DFT results

MACE-MPA-0 (machine-learned potential) predicts that Pd$_2$PtSn in P4/mmm, #123 (-4.5% (001) biaxial strain) has an E$_{strain}$ of 48.80 meV per atom and an avg. in-plane stress (+ = tension) of -11.30 GPa.

HSE06 gives NbWTe4 in P2/m a calculated energy gap of 0.00 eV.

r²SCAN predicts that AgCr$_4$NiS$_8$ in F$\bar{4}$3m, #216 (remark: doubtful) has a bulk modulus K of 90 GPa.

r²SCAN predicts that alpha-Pt$_2$Si (under +5.4% shear between [110] and [001]) has a density of states within about 0.2 eV of the Fermi energy of 0.235 states/eV per atom, a ⟨v$_F$⟩ of 11.03 10⁵ m/s, an E$_{strain}$ of 8.473 meV per atom and a shear stress component of 3.312 GPa.

HISS predicts that C$_4$Sc$_5$Y in C2/m, #12 has a density of states within about 0.4 eV of the Fermi energy of 0.225 states/eV per atom and an alloy formation enthalpy from the P$\bar{3}$m1 parent compounds Y$_3$C$_2$ and Sc$_3$C$_2$ of 35.43 meV per atom.

SevenNet-0 (machine-learned potential) gives CdLaMgSc in F$\bar{4}$3m, #216 (remark: without LO-TO splitting) a highest optical phonon frequency at Γ of 151 1/cm.

PET-OMAD-S (machine-learned potential) gives stannite CdCu$_2$GeS$_4$ an elastic constant C$_{44}$ of 37.03 GPa, a Poisson's ratio from the Hill-averaged bulk and shear moduli of 0.344, a polycrystalline longitudinal sound velocity of 4.882 km/s, a polycrystalline shear wave velocity of 2.382 km/s and a θ$_D$^el of 296.9 K.

LDA gives Bi3GaSe6 in R3m a formation energy of -0.35 eV per atom.

HSE06+D3(BJ) predicts that As$_2$S$_3$ in C2/m, #12 (remark: doubtful: it includes the strain energy of another functional's geometry) has a formation energy of -0.16 eV per atom. When As2S3 (α, orpiment, P21/c) is measured, the formation enthalpy is -85.8 kJ/mol (298.15 K).

r²SCAN+D3(BJ)-ATM predicts that La$_2$MgO$_6$Ti in C2/m, #12 (remark: without LO-TO splitting) has a highest optical phonon frequency at Γ of 734 1/cm. In experiments on La2MgO6Ti (P21/c), the highest zone-centre phonon is 722.2 cm⁻¹ (powder, Raman).

r²SCAN gives gamma-N$_4$Si$_3$ (under +1.8% shear between [001] and [110]) a lowest q = 0 optical phonon frequency ν$_{opt}$ (minus sign if imaginary) of 316.6 1/cm, an ε$_∞$ (isotropic average) of 4.907 and a directionally averaged long-wavelength refractive index of 2.215. Experiment gives unstrained N4Si3 (amorphous) an electronic permittivity of 3.8. Experiment gives unstrained N4Si3 (phase not stated) a refractive index of 2.04 (at 500 nm, 298 K).

r²SCAN gives F$_6$KNaTi in P312, #149 a total (electronic + ionic) dielectric constant of 5.5.

r²SCAN+D3(BJ) predicts that MgGa2SiN4 in I-42m (at 9 GPa) has a lowest q = 0 optical phonon frequency ν$_{opt}$ (minus sign if imaginary) of 219.2 1/cm, an ε$_∞$ (isotropic average) of 4.661, a directionally averaged long-wavelength refractive index of 2.159 and an optical birefringence (extraordinary minus ordinary) of 0.017.

HSE06 gives BaSr2CaSe3S in Pm a calculated energy gap of 2.99 eV.

r²SCAN+rVV10 predicts that GeIn$_2$S$_5$Sn in R3m, #160 has a volume of 23.0 Å³ per atom.

MACE-MPA-0 (machine-learned potential) gives AlInGa2S4Se2 in P1 (+2.4% uniaxial strain along [010]) (remark: without LO-TO splitting) a highest optical phonon frequency at Γ of 401 1/cm.